Computed values

Compound, Space group, System, expt., Method, Remark, Result
CsKCd2Cl6, "Fm-3m, no. 225", -, -, PBEsol, doubtful, directionally averaged hole effective mass (harmonic mean) 0.547 m_0
In3Ga2P3As2(010) slab, "Imm2, no. 44", slab thickness = 4.0 Å, -, PBE0, -, calculated band gap 2.85 eV
α-MoB2, P6/mmm, "(10-11) surface, 4.1 Å film", -, r2SCAN, -, surface energy 1.41 J m⁻²
Pb, Fm-3m, -, "bulk modulus 43 GPa (298 K, isothermal)", MACE-MPA-0 (machine-learned potential), -, compression modulus 41 GPa
tungstenite (tungsten disulphide), "P6_3/mmc, no. 194", "two-dimensional (2D) nanosheet, 1 ML", "WS2 (R3m): ionisation energy 5.74 eV (film, 1 layer)", PBEsol, -, VBM depth below vacuum 5.77 eV
SiGeO4(010) slab, "Cmmm, no. 65", slab thickness = 6.2 Å, -, PBE, -, VBM depth below vacuum 7.96 eV
MgCdCl4, "C2/m, no. 12", -, -, MACE-MPA-0+D3(BJ) (machine-learned potential), -, volume 23.2 Å³/atom
La2SO6, "C2/c, no. 15", -, -, PBE, -, volume 14.0 Å³/atom
CdZn3S4, Amm2, -, -, PBEsol, -, ρ 4.201 g/cc; average nearest-neighbor distance 2.333 angstrom; cell parameter a 3.873 angstrom; unit cell dimension b 9.292 angstrom; c lattice constant 9.596 angstrom; mean separation ⟨d⟩ between sulfur and its 4 closest neighbors 2.378 angstrom
CoNi3Si8, "P4/mmm, no. 123", -, -, PBE, -, density of electronic states g(E) within roughly 0.4 eV on either side of the Fermi level 0.194 states/eV per atom
MnCdV2O7, "C2, no. 5", -, -, HSE06, not the ground state, magnetic moment per atom 0.45 μ_B/atom
BaSrHf2O6, "Cmcm, no. 63", -, -, PBE, -, volume 14.3 Å³/atom
WSiC2, "P3m1, no. 156", -, -, revTPSS, -, density of electronic states g(E) within roughly 0.4 eV on either side of the Fermi level 0.336 states/eV per atom
Ga4SbP3, P-43m, -, -, LDA, -, directionally averaged hole effective mass (harmonic mean) 0.131 m_0; ω_max(Γ) of the simulation cell 343.5 cm^-1
2H-LiNbS2, P63/mmc, "(11-20) surface, 8.3 Å film", -, MACE-MPA-0 (machine-learned potential), -, surface energy 1.16 J m⁻²
Na4ZrCO6, "C2, no. 5", -, -, PBE, -, volume 14.7 Å³/atom